DFT results

- L12 Pd3Sn (Pm-3m), +1% biaxial strain in the (110) plane: PBEsol+DMFT calculated bandgap energy 0.00 eV
- Cu2HgZrSe2Te2 (Fmm2), (100) in-plane biaxial strain of -1%: LDA calculated bandgap energy 0.17 eV
- CdHg2Se2Te (Cmc2_1): PBEsol calculated bandgap energy 0.00 eV
- Ba3CdTa2O9 (P-3m1): GW (G0W0@r2SCAN) calculated bandgap energy 5.32 eV
- As2SSe2 (C2/m): LDA calculated bandgap energy 0.47 eV [expt.: As2SSe2 (amorphous): optical gap = 1.62 eV (298 K, photon energy where absorption coefficient is about 8 cm-1, optical transmission)]
- HgZn4SSe4 (R3m), under biaxial strain of +1% in the (10-10) plane, other dimensions fixed: CAM-B3LYP calculated bandgap energy 3.53 eV
- Nb3Mo2Rh (P4/mmm): WC calculated bandgap energy 0.00 eV
- Sr6CuN (C2/m), on the lattice of Sr6AuN: r2SCAN+D3(BJ) calculated bandgap energy 0.00 eV
- Zr3MnO (Pm-3m), -3% uniaxial strain along [110]: HSE06 calculated bandgap energy 0.00 eV
- Rb2ThAu2S4 (C2/m): HSEsol calculated bandgap energy 1.67 eV
- HfRuFeGe (F-43m): AM05 calculated bandgap energy 0.00 eV
- BaSrAgZn (R3m): r2SCAN+D3(BJ)-ATM calculated bandgap energy 0.00 eV
- MgZnO2 (C2/c): DD-RSH-CAM calculated bandgap energy 5.29 eV [expt.: Mg0.5Zn0.5O (alloy): band gap = 4.5 eV (film, metastable solid solution)]
- B19 NbPt, +1.8% shear deformation between [010] and [001]: PBEsol+SOC calculated bandgap energy 0.00 eV [expt.: unstrained NbPt (phase not stated): band gap = 0 eV (a metal, no gap)]
- Te2Se (P63mc): GLLB-SC calculated bandgap energy 0.88 eV
- SnGeS4 (I-4), (100) in-plane biaxial strain of +3%: HSE06 calculated bandgap energy 3.29 eV
- Cd4ZnSe5 (I-4m2): revTPSS calculated bandgap energy 0.81 eV
- C54 TiSi2 (Fddd), uniaxial ε_[100] = +2.4%, ε⊥ = 0: r2SCAN calculated bandgap energy 0.00 eV [expt.: unstrained TiSi2 (Fddd): band gap = 0 eV (a metal, no gap)]
- W2RuPt (P4/mmm): HSE06 calculated bandgap energy 0.00 eV
- Hg3Cu (I4/mmm): HSE06 calculated bandgap energy 0.00 eV
- BCl3 (P63/m), at 4 GPa: DD-r2SCANH calculated bandgap energy 7.41 eV
- Pb2MnTeO6 (Fm-3m), using the Ba2MnTeO6 cell parameters: PBEsol calculated bandgap energy 0.00 eV
- SrCaAuSb (F-43m), +1.5% uniaxial strain along [100], other dimensions held: LDA (VWN) calculated bandgap energy 0.37 eV
- cubic LaAlO3 (Pm-3m): evGW@r2SCAN calculated bandgap energy 5.54 eV [expt.: LaAlO3 (perovskite, R-3c): band gap = 5.6 eV]
- HfSi7 (Fm-3m): HSE06 calculated bandgap energy 0.00 eV
- WMoSiGe3 (Amm2): HSE12+SOC calculated bandgap energy 0.00 eV
- Mo2NiGa (F-43m), using the Fe2NiGa cell parameters: HSE06 calculated bandgap energy 0.00 eV
- Sn5Ge2Pb3 (Imm2): PBEsol calculated bandgap energy 0.00 eV
- SrLa2Ga3 (P4/mmm): r2SCAN+SOC calculated bandgap energy 0.00 eV
- InB4N5 (Imm2): HISS+SOC calculated bandgap energy 3.84 eV
- fluorite-type CoSi2 (Fm-3m), +2% biaxial strain in the (110) plane: LDA calculated bandgap energy 0.00 eV
- Co3RuPd4Si4 (I-42m): HSE06 calculated bandgap energy 0.00 eV